Computed values

Q: What does r2SCAN+rVV10 give for InGaZrBr6 in No. 163?
A: The E above hull is 59 meV per atom, the energy of cohesion is 3.43 eV atom⁻¹ and the ρ_calc is 4.08 g cm⁻³.

Task: estimate the DFT-r2SCAN result for Mg3Zn2Sn in P4/mmm.
Answer: abs. cross section per particle volume (small sphere in water, 400–700 nm) 8.5 μm²/μm³ and abs. cross section per particle volume (small sphere in water, 700–1350 nm) 1.1 μm²/μm³

Task: estimate the r2SCAN+rVV10 result for 1T-titanium(IV) selenide in No. 164.
Answer: elastic tensor component C11 120 GPa, elastic tensor component C12 27.0 GPa, elastic tensor component C13 12.8 GPa, elastic tensor component C33 39.2 GPa, elastic tensor component C44 13.7 GPa and elastic tensor component C14 -4.2 GPa
Experiment gives it a C11 of 120 GPa, a C12 of 42 GPa, a C33 of 39 GPa (trigonal, single crystal, inelastic neutron scattering) and a C44 of 14.3 GPa.

Task: estimate the DFT-r2SCAN result for SrRhAl2 in No. 63.
Answer: Sr 4d projected DOS at the Fermi level (states/eV per Sr atom) 0.40, Rh 4d projected DOS at the Fermi level (states/eV per Rh atom) 0.41 and Al 3p projected DOS at the Fermi level (states/eV per Al atom) 0.45

Task: estimate the DFT-r2SCAN result for Mn3Pd12Si in No. 123.
Answer: spontaneous magnetization 0.73 T and spin polarization at the Fermi level -24 %

Q: What does DFT-r2SCAN give for La6NiRh2 in No. 14?
A: The E_form is -0.44 eV atom⁻¹.

Q: What does r2SCAN+rVV10 give for C16H12CoO6 in No. 14?
A: The hole effective mass along the c axis is 46 m₀.

Task: estimate the r2SCAN+U result for K3MoF7 in No. 8.
Answer: mean Bader effective charge Q_B of K 0.90 e, mean Bader effective charge Q_B of Mo 2.61 e and mean Bader effective charge Q_B of F -0.76 e

Task: estimate the r2SCAN+rVV10 result for C11H11F2NO3 in No. 4.
Answer: electron effective mass 9.20 m₀

Q: What does r2SCAN+rVV10 shifted to the HSE06 gap give for AcHICl in R3m?
A: The RI at 589 nm (polarization ⊥ c) is 2.10 and the refractive index n in the crystallographic c direction at λ = 589 nm is 2.05.

Q: What does r2SCAN+rVV10 give for C16H16BFeP in P-1?
A: The volume is 9.6 Å3/atom.

Q: What does DFT-r2SCAN give for Co8MnS8 in Fm-3m?
A: The plasma frequency ω_p is 1.53 eV, the rms electron group velocity at E_F is 1.70 ×10⁵ m/s, the ρλ is 39.1 ×10⁻¹⁶ Ω m² and the spin polarization of the current is 29 %.

Task: estimate the DFT-r2SCAN result for beta-zinc tetraborate.
Answer: E above hull 22 meV per atom, energy of cohesion 6.26 eV atom⁻¹ and ρ_calc 4.05 g cm⁻³

Q: What does DFT-r2SCAN give for Zr4CoC2 in No. 63?
A: The average atomic basin volume of zirconium from Bader analysis is 14.3 Å^3, the average atomic basin volume of cobalt from Bader analysis is 22.7 Å^3 and the average atomic basin volume of carbon from Bader analysis is 15.0 Å^3.

Q: What does DFT-r2SCAN give for Sc4BiP2 in No. 63?
A: The average atomic basin volume of scandium from Bader analysis is 13.3 Å^3, the average atomic basin volume of bismuth from Bader analysis is 41.3 Å^3 and the average atomic basin volume of phosphorus from Bader analysis is 29.2 Å^3.

Task: estimate the r2SCAN+rVV10 result for Cs2RuCl6 (caesium hexachlororuthenate(IV)) in No. 225.
Answer: total magnetic moment per atom 0.00 Bohr magnetons per atom